DFT results

| Formula | Space group | System | Method | Remark | Result | lab value |
|---|---|---|---|---|---|---|
| CaHg2Zn2Te5 | R3m | - | r²SCAN | - | electron effective mass 0.07 electron masses | - |
| CaCo2Si2 | I4/mmm | +1.2% biaxial strain in the (001) plane | PET-MAD-S 1.6 (machine-learned potential) | - | volume 14.9 Å³ per atom | - |
| TiCo2Pt | P4/mmm | -2.25% biaxial strain in the (001) plane | EAM (force field) | doubtful: it relaxed to a cell whose proportions differ from the given one's by over 8% | volume 13.2 Å³ per atom | - |
| KAgSe | Cmcm | - | HSE06 | without LO-TO splitting | highest zone-center phonon 241 cm⁻¹ | - |
| Ti4ZnSiC2 | P-6m2 | - | r²SCAN | - | density 4.832 g/cm³; mean distance to the nearest neighbour 2.271 Å; lattice constant a 3.048 Å; lattice constant c 13.20 Å; mean distance from the Zn site to its 12 nearest neighbours 2.949 Å | - |
| TiAl7 | P2/m | - | BEEF-vdW | doubtful | density of states within about 0.2 eV of the Fermi level 0.519 states/eV per atom | - |
| NaLaIn2Br6 | R3 | - | GW (G0W0@r2SCAN) | - | calculated smallest direct gap 5.614 eV | - |
| Sb2O3 | P-421c | - | PBEsol | - | volume 15.6 Å³ per atom | Sb2O3 (Fd-3m): volume = 17.34 Å³/atom (diffraction) |
| ferroelectric LiTaO3 | R3c | -1.6% biaxial strain in the (10-10) plane | GW (G0W0@PBEsol) | - | calculated band gap 5.58 eV | unstrained LiTaO3 (R3c): band gap = 4.7 eV |
| Ta2Te | P4/nmm | - | HSE06+D3(BJ) | - | density of states within about 0.2 eV of the Fermi level 0.580 states/eV per atom | - |
| MgZn4S5 | I-4 | - | r²SCAN | - | density 3.673 g/cm³; mean distance to the nearest neighbour 2.346 Å; lattice constant a 8.605 Å; lattice constant c 5.448 Å; mean distance from the S site to its 4 nearest neighbours 2.358 Å | - |
| Mg2Cu3Ge | R-3m | - | HSE06 | - | density of states within about 0.2 eV of the Fermi level 0.268 states/eV per atom | - |